formula & case & functional & computed smallest direct gap [eV] & experiment \\
\hline
cubic K$_2$SiF$_6$ (110) & 11.4 Å thin film & HSEsol & 8.974 & bulk K2SiF6 (Fm-3m): optical gap = 9.6 eV (powder, 7.3 K, exciton peak in synchrotron VUV luminescence excitation spectrum) \\